| Formula | Space group | Case | Method | Remark | Result | observed |
|---|---|---|---|---|---|---|
| Sc4InN5 | R-3m | - | r²SCAN+rVV10 | - | calculated E_gap 0.9 eV | - |
| FeSb2F12 | I-42d | - | PBE+U | - | V/N 17 A^3/atom | - |
| ScSbSe2Te | - | atomically thin sheet | PBE | - | lattice constant a 4.049 angstrom; mean nearest-neighbour (NN) spacing 2.824 angstrom; distance between the outermost atomic planes 6.768 angstrom | - |
| Co4NiSi10 | C2/m | uniaxial strain ∥ [001]: -0.8% | optB88-vdW | - | near-Fermi-level density of states (DOS, window half-width ≈ 0.4 eV) 0.289 states/eV per atom | - |
| ZnHgSeTe | R3m | - | LDA | - | V/N 27 A^3/atom | - |
| TaVMoSi6 | P2 | +1.2% biaxial strain in the (001) plane | PBE | - | calculated E_gap 0.0 eV | - |
| InSrN | P4_2/mmc | using the LiSrN cell parameters | PET-MAD-S 1.6 (machine-learned potential) | - | c44 68.04 GPa; Poisson's ratio (Voigt–Reuss–Hill average) 0.279; longitudinal wave velocity of the polycrystalline aggregate 5.888 km s⁻¹; vt (polycrystal) 3.260 km s⁻¹; ΘD (elastic) 412.4 K | - |
| HgZnTe2 | R3m | (0001) biaxial strain, ε∥ = +2.4%, ε⊥ = 0 | Stillinger-Weber (force field) | without LO-TO splitting | highest optical phonon frequency at Γ 253 cm⁻¹ | - |
| CsCl-type VFe | - | - | r²SCAN | doubtful | ΘD (elastic) 518.4 K | - |
| Lu2ScCd9 | P-3m1 | - | PBE | - | ρ 8.436 g cm⁻³; mean nearest-neighbour (NN) spacing 3.167 angstrom; lattice constant a 6.387 angstrom; lattice parameter c 7.836 angstrom; ⟨d⟩ from the Cd site to its 12 NNs 3.196 angstrom | - |
| NbW3S8 | Pmm2 | (010) plane strained biaxially by -0.5% | GFN1-xTB (tight binding) | - | near-Fermi-level density of states (DOS, window half-width ≈ 0.4 eV) 0.307 states/eV per atom; strain energy 0.452 meV per atom; average in-plane stress (tensile positive) -1.047 GPa | - |
| Ni3Al4 | C2/m | +1.2% biaxial strain in the (100) plane | EAM (force field) | - | V/N 14 A^3/atom | - |
| Mg3ZnS4 | C2/m | - | r²SCAN | - | me* 0.35 mₑ | - |
| Zn2SSe | P3m1 | -2.25% uniaxial strain along [0001], other dimensions held | PBEsol | - | static dielectric constant 9 | - |
| Mo | P6/mmm | - | LDA | - | V/N 15 A^3/atom | Mo (Im-3m): volume = 15.57 Å³/atom (diffraction) |
| GaB5N3P3 | Amm2 | - | r²SCAN+D3(BJ) | - | V/N 15 A^3/atom | - |
| Ba2LaNbO6 | C2/m | [001] axis strained by +3%, remaining dimensions unchanged | HSE06@PBE | - | calculated minimum direct band gap 4.957 eV | - |
| Ga4Al3As6Bi | I-4m2 | - | MACE-MPA-0 (machine-learned potential) | - | B0 62 GPa | - |
| GaAl2PAs2 | P3m1 | (0001) plane strained biaxially by +2% | PBEsol | without LO-TO splitting | highest optical phonon frequency at Γ 388 cm⁻¹ | - |
| MoTe2 | - | atomically thin sheet | revPBE | doubtful | near-Fermi-level density of states (DOS, window half-width ≈ 0.2 eV) 0.209 states/eV per atom | - |
| Hf4CN3 | Cmmm | uniaxial strain ∥ [010]: -1.5% | PBEsol | - | near-Fermi-level density of states (DOS, window half-width ≈ 0.2 eV) 0.238 states/eV per atom; strain energy 5.124 meV per atom; σ (uniaxial, tension positive) -9.751 GPa | - |
| ZrNbSi2 | Pmmm | at 5 GPa | WC | - | near-Fermi-level density of states (DOS, window half-width ≈ 0.2 eV) 0.554 states/eV per atom | - |
| InGa3Al2P2As4 | P1 | uniaxial strain ∥ [100]: -2% | PET-OMat-S (machine-learned potential) | - | V/N 23 A^3/atom | - |
| Mg2Co3Cu3C2 | P-4m2 | - | PBEsol | - | near-Fermi-level density of states (DOS, window half-width ≈ 0.2 eV) 0.597 states/eV per atom | - |